DFT results

Formula & Space group & System & Theory & Result & experiment \\
\hline
FeSi$_8$As$_7$S$_8$ & P1 & - & HSE06 & theoretical direct gap E$_g$^dir 0.99 eV & - \\
TmBi$_2$O$_4$Br & P4/mmm & - & r2SCAN & particle elongation (Gibbs–Wulff construction) 1; Wulff shape flatness 1.91; Wulff area ratio A$_{hkl}$/A$_{total}$ for the dominant form 53 %; area-averaged γ of the equilibrium crystal shape (ECS) 0.53 J/m²; ΔE$_f$ (5 nm particle) -2.127 eV/atom; ECS sphericity 0.86 & - \\
CsK$_2$Sc(PO$_4$)$_2$ & P$\bar{3}$m1 & - & r2SCAN & crystal density 3.59 g/cm³; ΔE vs. competing phases -12 meV per atom; atomization energy per atom 5.34 eV/atom & - \\
Sr$_2$PO$_3$N & Pnma & - & an optimally tuned hybrid (PBE-based, with a spin-orbit correction) & theoretical E$_g$^dir − E$_g$ (optimally tuned hybrid) 0.02 eV & - \\
magnesium metaborate (MgB$_2$O$_4$) & Pbcn & - & HSE06 & E$_{form}$ -2.6 eV/atom & - \\
2H-barium nickelate & P6$_3$/mmc & (10$\bar{1}$1) face, slab: large & RPBE & RPBE adsorption energy of H -2.49 eV & - \\
ZnBeGe$_2$N$_4$ & Pc & - & r2SCAN & crystal density 5.55 g/cm³; ΔE vs. competing phases 22 meV per atom; atomization energy per atom 4.53 eV/atom & - \\
B1 strontium telluride & - & - & HSE06 & theoretical direct gap E$_g$^dir 3.26 eV & smallest direct gap 3.6 eV (optical spectroscopy) \\